First-principles data

compound  space group  system  method  remark  result  expt.
Pt<sub>3</sub>Zn<sub>2</sub>La  Cmmm  +1.6% uniaxial deformation along [010]  DFT (PBE)  doubtful: the k-mesh, or the interpolation on it, may be too coarse  density of states N(E) averaged over approximately E<sub>F</sub> ± 0.2 eV 0.523 states/eV per atom  -
Hg<sub>6</sub>Cd<sub>2</sub>S<sub>5</sub>Se<sub>3</sub>  P3m1  -  DFT (PBE)  -  calculated E<sub>g</sub> 0.00 eV  -
Pt4GeV  P-6m2  -1.2% biaxial strain in the (0001) plane  AM05  -  magnetic moment 0.17 μ_B/atom  -
HfZrTi2O8  Pmm2  -  DFT (PBE)  -  calculated E<sub>g</sub> 2.02 eV  -
MoNbTe4  P-6m2  -  DFT (LDA)  -  density of states at the Fermi level 0.625 states/eV per atom  -
α-Ti  P6<sub>3</sub>/mmc  -  revPBE  -  volume 17.7 Å³/atom  volume = 17.66 Å³/atom (diffraction)
MgPbSSe  Amm2  -  rev-vdW-DF2  -  formation energy from the elements -0.75 eV/atom  -
IrRu  P-6m2  -  DFT (PBEsol)  -  Fermi velocity averaged over the Fermi surface 5.298 10⁵ m/s; orientationally averaged unscreened plasma frequency 8.143 eV; in-plane Drude plasma frequency 8.184 eV; intraband plasma frequency ω<sub>p</sub> (E ∥ c) 8.060 eV; orientationally averaged ρλ figure of merit 4.982 10⁻¹⁶ Ω m²; in-plane ρ<sub>0</sub> × λ (⊥ c) 5.114 10⁻¹⁶ Ω m²  -
MoCu  R-3m  -  DFT (PBEsol)  -  lattice constant a 2.640 Å; cell length c 13.53 Å; mass density 9.728 g/cm³; ⟨d<sub>NN</sub>⟩ 2.640 Å  -
MgZnTe2  P-4m2  -  DFT (PBEsol)  -  lowest zone-center optical phonon frequency (negative if imaginary) 50.67 1/cm  -
GaInNAs  R3m  -  DFT (PBE)  -  mass density 5.768 g/cm³; ⟨d<sub>NN</sub>⟩ 2.158 Å; lattice constant a 3.812 Å; cell length c 18.77 Å; average N-site bond length (4 nearest neighbors) 2.209 Å  -
CdSSe<sub>4</sub>  Pmn2<sub>1</sub>  -  r2SCAN+D3(BJ)  doubtful  electron effective mass m* 1.13 m_e  -
ZrHfN<sub>2</sub>O  Cm  -  MACE-MPA-0 (machine-learned potential)  -  isotropic shear modulus μ (Hill approximation) 77.74 GPa; polycrystalline Young's modulus (Hill) 206.2 GPa; Poisson's ratio (Hill) 0.326; longitudinal sound speed in the polycrystalline material 5.953 km s⁻¹; aggregate shear-wave velocity V<sub>S</sub> 3.026 km s⁻¹; Debye temperature derived from elastic moduli 437.7 K  -
Co<sub>2</sub>B  I4/mcm  (001) in-plane biaxial strain of +3%  DFT (PBE)  doubtful  magnetic moment 0.71 μ_B/atom  unstrained Co2B (I4/mcm): saturation moment per atom = 0.507 μB (printed per 3d atom)
AlScN<sub>2</sub>  P3m1  uniaxially strained by +1.5% along [0001], zero transverse strain  DFT (r2SCAN)  -  calculated minimum vertical band gap 3.518 eV  -
Ga<sub>2</sub>InSb<sub>2</sub>As  Imm2  -  DFT (PBEsol)  -  formation energy from the elements -0.15 eV/atom  -
SnSi<sub>5</sub>Ge<sub>5</sub>C  Pm  -  DFT (PBEsol)  -  shortest Sn–neighbor distance in the first coordination shell 2.220 Å; distance from tin to the furthest atom in its first coordination sphere 2.220 Å  -
ZrGeSi<sub>2</sub>O<sub>8</sub>  P3  -  DFT (PBE)  -  electron effective mass m* 0.76 m_e  -
Zn<sub>2</sub>CdTe<sub>3</sub>  P6<sub>3</sub>mc  -  DFT (PBEsol)  -  volume 29.9 Å³/atom  -
AlIn<sub>4</sub>N<sub>5</sub>  I4/mmm  -  DFT (PBEsol)  -  volume 11.8 Å³/atom  -
Cd3SSeTe  P3m1  -  PET-OMat-S (machine-learned potential)  without LO-TO splitting  maximum zone-center phonon frequency (no LO-TO splitting) 267 1/cm  -
cubic inverse perovskite Ba<sub>3</sub>NSb  -  -  DFT (r2SCAN)  -  lowest zone-center optical phonon frequency (negative if imaginary) -156.1 1/cm  -
CuNi<sub>3</sub>  Pmmm  -  AM05  -  magnetic moment 0.36 μ_B/atom  -
Al<sub>3</sub>PAs<sub>2</sub>  Imm2  -  RPBE  -  m<sub>h</sub>* (harmonic average over directions) 0.263 m_e  -
K<sub>3</sub>Rb<sub>2</sub>Cl<sub>5</sub>  C2/m  (001) in-plane biaxial strain of +2%  DFT (PBEsol)  -  electron effective mass m* 0.38 m_e  -
Mo<sub>3</sub>HfN<sub>4</sub>  P-3m1  shear strain of +6.75% between the [1-100] and [0001] directions  PW91  -  calculated E<sub>g</sub> 0.00 eV  -
Hf<sub>5</sub>CO<sub>4</sub>  R-3m  -  MACE-MPA-0 (machine-learned potential)  without LO-TO splitting  maximum zone-center phonon frequency (no LO-TO splitting) 501 1/cm  -
Al<sub>2</sub>B<sub>4</sub>N<sub>5</sub>As  P3m1  -  PBE+D3(BJ)  doubtful: the k-mesh, or the interpolation on it, may be too coarse  density of states N(E) averaged over approximately E<sub>F</sub> ± 0.4 eV 0.162 states/eV per atom  -
Cs2WI6  Fm-3m  -  DFT (PBEsol)  -  bulk modulus B<sub>0</sub> 13 GPa  -
Ga<sub>2</sub>PtLi  Fm-3m  -  PET-OMAD-S (machine-learned potential)  -  isotropic shear modulus μ (Hill approximation) 21.73 GPa; polycrystalline Young's modulus (Hill) 61.20 GPa; C<sub>11</sub> 113.0 GPa; C<sub>12</sub> 110.2 GPa; C<sub>44</sub> 65.65 GPa; Poisson's ratio (Hill) 0.408  -
Hg<sub>3</sub>S<sub>2</sub>Te  C2  P1 atomic arrangement with 13% mixed pairs  r2SCAN+D3(BJ)  doubtful: it includes the strain energy of another functional's geometry  energy relative to the C2 ordering with 27% unlike pairs -4.714 meV atom⁻¹  -
zinc-blende BeSe  F-43m  uniaxially strained by -3.6% along [111], zero transverse strain  DFT (PBEsol)  without LO-TO splitting  maximum zone-center phonon frequency (no LO-TO splitting) 550 1/cm  BeSe (F-43m): highest zone-centre phonon = 501 cm⁻¹ (film, Raman scattering)